Calculated properties

Compound  Space group  Case  Theory  Remark  Result  experiment
VRe  Imma  -  SOGGA  -  density of electronic states g(E) within roughly 0.2 eV on either side of the Fermi level 0.529 states/eV per atom; mean Fermi velocity ⟨v<sub>F</sub>⟩ 5.697 10⁵ m/s  -
Rb<sub>2</sub>GeBr<sub>2</sub>I<sub>2</sub>  I4/mmm  -  r2SCAN  -  orientationally averaged effective hole mass (harmonic average) 0.177 m₀  -
Rb<sub>3</sub>Nb<sub>2</sub>S<sub>11</sub>  C2/c  -  LDA  -  calculated energy gap 1.31 eV  -
orthorhombic WB  -  -  r2SCAN  -  density of electronic states g(E) within roughly 0.2 eV on either side of the Fermi level 0.374 states/eV per atom; mean Fermi velocity ⟨v<sub>F</sub>⟩ 6.866 10⁵ m/s  -
SrPb<sub>2</sub>Te<sub>3</sub>  P-3m1  -  PBEsol  -  orientationally averaged effective hole mass (harmonic average) 0.229 m₀; Hill-averaged shear modulus G<sub>H</sub> 23.59 GPa; Young's modulus (Voigt–Reuss–Hill average) 59.54 GPa; elastic stiffness coefficient c<sub>11</sub> 71.17 GPa; elastic stiffness coefficient c<sub>12</sub> 19.72 GPa  -
Cs2PoI6  Fm-3m  -  r2SCAN  -  V/N 48.0 A^3/atom  volume 45.52 Å³/atom (diffraction)
C<sub>18</sub>H<sub>10</sub>Cl<sub>2</sub>O<sub>2</sub>S<sub>2</sub>  P-1  -3.6% [100] uniaxial strain  HSE06+D3(BJ)  doubtful  CBM effective mass 7.03 m₀  -
Ba2Ca4Si3GeO14  Pm  -  MACE-MPA-0 (machine-learned potential)  -  ΔE<sub>f</sub> -3.00 eV per atom  -
C<sub>4</sub>H<sub>10</sub>Se  P2<sub>1</sub>  at 1 gigapascals  mTASK  -  orientationally averaged effective hole mass (harmonic average) 5.130 m₀  -
CsKTl<sub>2</sub>Pb<sub>2</sub>  P4mm  -  LDA  doubtful: the k-mesh, or the interpolation on it, may be too coarse  density of electronic states g(E) within roughly 0.2 eV on either side of the Fermi level 0.390 states/eV per atom  -
HfPdAu  I4mm  -  BEEF-vdW  -  density of electronic states g(E) within roughly 0.2 eV on either side of the Fermi level 0.379 states/eV per atom; mean Fermi velocity ⟨v<sub>F</sub>⟩ 5.521 10⁵ m/s  -
InNbS<sub>3</sub>  P2<sub>1</sub>/m  -  LDA  -  density of electronic states g(E) within roughly 0.2 eV on either side of the Fermi level 0.216 states/eV per atom  -
Sr<sub>3</sub>Sb<sub>2</sub>O<sub>8</sub>  R-3m  -2% equibiaxial strain in (0001)  evGW@r2SCAN  -  calculated direct gap E<sub>g</sub>,dir 5.697 eV  -
PtCu<sub>3</sub>Al<sub>6</sub>  P3m1  -1.2% equibiaxial strain in (0001)  r2SCAN  -  density of electronic states g(E) within roughly 0.2 eV on either side of the Fermi level 0.255 states/eV per atom; strain energy E<sub>s</sub> 3.927 meV atom⁻¹; average in-plane stress (σ<sub>xx</sub> + σ<sub>yy</sub>)/2 (tensile > 0) -3.516 GPa  -
Ag<sub>2</sub>Li<sub>2</sub>TiS<sub>4</sub>  I-42m  -2% [001] uniaxial strain  r2SCAN  -  median optical transition energy E<sub>med</sub> 4.561 eV; strain energy E<sub>s</sub> 0.800 meV atom⁻¹; tension-positive uniaxial stress -0.595 GPa  -
Sc2AuIn3  P3m1  -  PET-MAD-S 1.6 (machine-learned potential)  -  ΔE<sub>f</sub> -0.56 eV per atom  -
CoNiCu<sub>3</sub>  Imm2  -  r2SCAN  -  density of electronic states g(E) within roughly 0.2 eV on either side of the Fermi level 0.522 states/eV per atom; spin polarization near E<sub>F</sub> -31.89 %; largest local magnetic moment (spin contribution) 1.963 μB  -
TaNb<sub>3</sub>S<sub>5</sub>Te<sub>3</sub>  P3m1  -  SCAN+rVV10  -  V/N 22.1 A^3/atom  -
BaCdH4F8  F222  -  HSE06  -  ΔE<sub>f</sub> -2.35 eV per atom  -
CuMoO<sub>4</sub>  P2/c  -  SevenNet-l3i5 (machine-learned potential)  -  V/N 11.4 A^3/atom  CuMoO4 (P-1): volume 11.13 Å³/atom (diffraction)
ZrP2O6H2  P-3m1  on the lattice of ZrP2O6F2  DD-RSH-CAM  -  calculated energy gap 8.49 eV  -
BaPdRhGe2  F222  at 0.5 GPa  PBEsol  -  calculated energy gap 0.00 eV  -
CsLaPb<sub>2</sub>O<sub>6</sub>  P4/mmm  -  PBEsol  -  density of electronic states g(E) within roughly 0.2 eV on either side of the Fermi level 0.220 states/eV per atom  -
Au<sub>3</sub>InSbBi  P2<sub>1</sub>/m  -  MACE-MPA-0 (machine-learned potential)  -  V/N 24.0 A^3/atom  -
Cr<sub>2</sub>Ir  Cmcm  -3% equibiaxial strain in (001)  PBEsol  -  V/N 12.0 A^3/atom  -
Pd5Cu3  P4/mmm  -  HSE06  -  V/N 13.9 A^3/atom  -
MgPbSSe  R3m  -2.4% [0001] uniaxial strain  PBEsol  -  mean transverse strain ε<sub>trans</sub> 0.830 %  -
Heusler Co<sub>2</sub>FeSi  -  -1.5% [111] uniaxial strain  r2SCAN  -  net magnetization 1.50 μB/atom  unstrained Co2FeSi (L2_1, Fm-3m): saturation moment per atom 1.5 μB (ordered bulk samples)
Cs<sub>2</sub>TlAlCl<sub>6</sub>  Fm-3m  -  LDA  -  ΔE<sub>f</sub> -1.85 eV per atom  -
SrGeTe<sub>2</sub>  P4/mmm  -  r2SCAN  -  V/N 32.9 A^3/atom  -
TaNbN<sub>2</sub>  P-3m1  +1.5% equibiaxial strain in (11-20)  AM05  -  V/N 10.9 A^3/atom  -
MnTe  P4/nmm  -  r2SCAN-L  not the ground state  density of electronic states g(E) within roughly 0.2 eV on either side of the Fermi level 1.225 states/eV per atom; spin polarization near E<sub>F</sub> -42.83 %; largest local magnetic moment (spin contribution) 2.416 μB  MnTe (NiAs type, P63/mmc): ordered moment 5 μB (for Mn)